DFT results

Within HSEsol, SnGeSi8 (P1) is found to have a calculated largest spacing between adjacent energy levels near the Fermi level of 0.779 eV and a calculated gap between the highest occupied and lowest unoccupied levels of 0.779 eV. Within BEEF-vdW, a two-dimensional crystal of PS3Zn (R-3) (number of layers: 2) is found to have a cleaving energy of 0.2 J/m^2. Within HSE06, a Sc4SeTe4(110) slab (C2/m) (film thickness 7.5 Å) is found to have a density of states N(E) averaged over approximately E_F ± 0.2 eV of 0.493 states/eV per atom. Within PBEsol, ordered WGe0.5Si1.5 (P21/m) is found to have a lowest Γ-point phonon frequency excluding acoustic modes (imaginary reported as negative) of 133.0 cm⁻¹. The (11-20) surface of TaFeGe (P63mc) (8.1 Å film) was studied in PBEsol (remark: doubtful), where its electron work function equals 4.6 eV. Within HSE06, the (11-20) surface plane of Fe3Co2Ni intermetallic (P3m1) (film thickness 3.7 Å) (remark: not the ground state) is found to have a calculated energy gap of 0.0 eV. Within MACE-MPA-0 (machine-learned potential), HLa2LiO3 (Immm) is found to have an atomic volume of 13 Å^3/atom. Within r2SCAN+rVV10, a neutral Mn vacancy (next to 3 Mn, 5 Ru and 6 V) in V2Mn3Ru3 (R3m) (32-atom cell) (remark: doubtful) is found to have a density of states N(E) averaged over approximately E_F ± 0.4 eV of 0.787 states/eV per atom, a degree of spin polarisation around E_F of 9.96 %, a net spin magnetic moment per cell of 39.95 μ_B and a largest single-site spin moment (m_max) of 3.802 μ_B. Within PET-OMat-S (machine-learned potential), Au at the Co position in CoSn2 intermetallic (I4/mcm) (1/8 substitution) is found to have a substitution energy of 0.2 eV. Within PBEsol, N at the O position (site 1 of 2) in Ge2O8ScTa (I-4m2) (1/32 substitution) (remark: doubtful) is found to have a calculated largest spacing between adjacent energy levels near the Fermi level of 2.764 eV. Ag at the Ir position in ScIr2In intermetallic (P4/mmm) (1/16 substitution) was studied in r2SCAN+SOC, where its density of states N(E) averaged over approximately E_F ± 0.4 eV equals 0.281 states/eV per atom. Sc6Pd2Ga3Sn intermetallic (I4mm) was studied in r²SCAN, where its density of states N(E) averaged over approximately E_F ± 0.4 eV equals 0.642 states/eV per atom and its energy of mixing ΔE_mix (reference states: Sc3PdGa2 and Sc3PdSn2, both in space group P4/mmm) equals 19.77 meV atom⁻¹. Within PET-OMAD-S (machine-learned potential), HNSr2 (P-3m1) is found to have a polycrystalline shear modulus in the Voigt-Reuss-Hill approximation of 23.40 GPa, a Hill Young's modulus E_H of 58.19 GPa, a C11 of 95.51 GPa, a C12 of 34.10 GPa, a C13 of 2.00 GPa and a C33 of 80.60 GPa. A neutral missing Nb atom (next to 1 Cu and 13 Nb) in Nb3Cu intermetallic (P4/nmm) (32-atom supercell) was studied in r²SCAN, where its mean outward displacement of first-shell atoms from the defect site equals -0.027 Å and its largest host-atom relaxation distance equals 0.064 Å. As3BiCa8O2 (Amm2) was studied in SCAN (remark: doubtful: it includes the strain energy of another functional's geometry), where its energy of mixing ΔE_mix (reference states: Ca4Bi2O and Ca4As2O, both in space group I4/mmm) equals 13.03 meV atom⁻¹. Sn substituting for Ga in FeRhCoGa (F-43m) (1 in 8) was studied in SevenNet-l3i5 (machine-learned potential), where its substitution energy equals 0.8 eV. When GeO4Zn2 (R-3) is measured, the static permittivity is 7.02 (polycrystal, infrared dispersion analysis). phenacite-type GeO4Zn2 was studied in r2SCAN+D3(BJ), where its static ε_r equals 8. SrScAgTe3 (P21/m) was studied in PBEsol (remark: doubtful: the gap is so narrow that the bands may be inverted), where its electron effective mass equals 0.43 m_0. A two-dimensional crystal of ScBiTe3 (scandium bismuth telluride) was studied in HISS (remark: doubtful), where its EA equals 4.8 eV. Within HSE06, the (11-20) surface plane of InNiO3 (indium nickel oxide) (R3c) (film thickness 5.2 Å) is found to have a largest single-site spin moment (m_max) of 0.991 μ_B. In at the Si position (site 2 of 2) in GeNi2Pt4Si2 (Pm) (1/8 substitution) was studied in r2SCAN+rVV10, where its density of states N(E) averaged over approximately E_F ± 0.4 eV equals 0.297 states/eV per atom. Within r²SCAN, the (10-10) surface plane of MgLaRu intermetallic (P-62m) (film thickness 6.3 Å) is found to have a mean distance to the closest neighbouring atom of 2.468 Å, a film thickness (nucleus to nucleus) of 5.364 Å and a min. internuclear distance of 2.277 Å. Within r²SCAN, an Al2Ga2NP3(11-20) slab (R3m) (film thickness 5.5 Å) is found to have a mean distance to the closest neighbouring atom of 2.141 Å, a film thickness (nucleus to nucleus) of 4.372 Å and a min. internuclear distance of 1.803 Å. Within PBEsol, the (11-20) surface plane of IrCo2 intermetallic (P-6m2) (film thickness 3.9 Å) (remark: not the ground state) is found to have a specific surface energy of 3.0 J/m^2. Within r2SCAN+rVV10, Se substituting for Cl in SnClI (Pnma) (1 in 8) is found to have a net spin magnetic moment per cell of 0.998 μ_B and a largest single-site spin moment (m_max) of 0.213 μ_B. A neutral missing Al atom in NbAlC (niobium aluminum carbide) (P4/nmm) (supercell size: 48 atoms, reference: pure elements) was studied in r²SCAN, where its formation enthalpy equals 0.3 eV. Within PBEsol, the (010) surface plane of WP2 (tungsten phosphide) (C2/m) (film thickness 7.9 Å) is found to have a density of states N(E) averaged over approximately E_F ± 0.2 eV of 0.528 states/eV per atom. ordered InTe0.5S0.5 (Pmn21) was studied in r²SCAN (remark: doubtful: it relaxed to a cell whose proportions differ from the given one's by over 8%), where its direction-averaged hole mass m_h (harmonic mean) equals 0.724 m_0, its polycrystalline shear modulus in the Voigt-Reuss-Hill approximation equals 14.66 GPa, its Hill Young's modulus E_H equals 35.56 GPa, its highest Gamma-point phonon wavenumber of the calculated cell equals 306.7 cm⁻¹, its energy of mixing ΔE_mix (reference states: InS and InTe, both in space group Pnnm) equals 22.33 meV atom⁻¹ and its Poisson's ratio (Voigt–Reuss–Hill average) equals 0.213. Au at the Zn position in TiCu4ZnAl2 intermetallic (P4/mmm) (1/4 substitution) was studied in vdW-DF-cx, where its density of states N(E) averaged over approximately E_F ± 0.4 eV equals 0.421 states/eV per atom. Pb at the Bi position in Na2YBiTe4 (sodium yttrium bismuth telluride) (P2/m) (1/4 substitution) was studied in LDA (remark: doubtful: it includes the strain energy of another functional's geometry), where its substitution energy equals 0.5 eV. Within optB88-vdW, Rh5AgIn4 intermetallic (P4/mmm) (remark: doubtful: it includes the strain energy of another functional's geometry) is found to have an enthalpy of formation of -0.2 eV per atom. Within PET-OMat-S (machine-learned potential), ordered Mg0.25Zn0.75CN2 (R-3m) is found to have an atomic volume of 11 Å^3/atom.